Computed values

DFT-r2SCAN gives Cu2MgV2O8 (#12) a cell volume per atom of 11 Å3/atom. Measurements on Cu2MgV2O8 (P21/c) find a volume of 11.92 Å³/atom (diffraction). r²SCAN+U predicts that HgFeHF6 (#1) has a cell volume per atom of 13 Å3/atom. DFT-r2SCAN gives Nb2FeB2 (Immm) a cell volume per atom of 11 Å3/atom. r²SCAN+rVV10 predicts that C26H10F2N4Se2 (#2) has a cell volume per atom of 11 Å3/atom. Experimentally, C26H10F2N4Se2 (P-1) has a volume of 11.88 Å³/atom (295 K, diffraction).